DFT results

Q: What does r²SCAN+rVV10 give for CdI2-type HfS2 (+2.4% shear strain between [1-100] and [11-20])?
A: The calculated Eg is 1.30 eV.
Experiment gives unstrained HfS2 (1T layered, P-3m1) a band gap of 2.0 eV.

Task: estimate the DFT-PBEsol result for NaLiSO4 [I-4, tetragonal] (remark: without LO-TO splitting).
Answer: top zone-centre optical mode 1094 cm-1

Q: What does DFT-HSE06 give for TiIr5P [P4/mmm]?
A: The ΔHf is -0.74 eV atom⁻¹.

Task: estimate the PET-OMAD-S (machine-learned potential) result for MgLaRh4 [F-43m].
Answer: lowest ω_opt(Γ) (< 0 if imaginary) 27.61 cm-1

Task: estimate the DFT-HSE06 result for Sn2V2ZrHf [Cmcm, orthorhombic].
Answer: bulk modulus 138 GPa

Task: estimate the DFT (LDA) result for Zn2Pb2CdSe5 [R3m, rhombohedral].
Answer: me* 0.60 m_0

Q: What does DFT-r2SCAN give for CaZn3W4O16 [P2]?
A: The average Ca-site bond length (6 nearest neighbors) is 2.260 angstrom.

Task: estimate the HISS result for In8N5P3 [P3m1, trigonal].
Answer: volume per atom 18.4 Å3/atom